Computed values

PET-OMAD-S (machine-learned potential) predicts that pyrite-type TiO2 (Pa-3) has a cell volume per atom of 9.5 Å3/atom. In the lab, TiO2 (P42/mnm) shows a volume of 10.41 Å³/atom (diffraction). DFT (PBEsol) predicts that Ga2Sc3N5 (I-4m2, #119) has an electron effective mass of 0.81 m_0. DFT (r2SCAN) gives L12-ordered AgCu3 a cell volume per atom of 13.0 Å3/atom. DFT (PBEsol) gives Al3IrTi2 (Cmmm, #65) a cell volume per atom of 14.9 Å3/atom. DFT (r2SCAN) gives IrRu3 (P3m1, #156) (under biaxial strain of -3.6% in the (0001) plane) a calculated energy gap of 0.00 eV. DFT (PBEsol) gives MoZr4N3 (P6_3/mmc, #194) a ΔEf of -1.36 eV atom⁻¹. hybrid DFT (HSE06) predicts that Mg4PdAu2 (R-3m) has a calculated energy gap of 0.00 eV. DFT (PBEsol) gives Cr2PdTe6 (P-31m) (at 2 GPa) a lattice constant a of 6.606 angstrom, a unit-cell edge length c of 5.572 angstrom, a mass per unit volume of 7.697 g/cc, a mean NN distance of 2.641 angstrom, a shortest bond length from Te to its first coordination sphere of 2.634 angstrom and a longest center-to-vertex distance in the Te coordination polyhedron of 2.699 angstrom.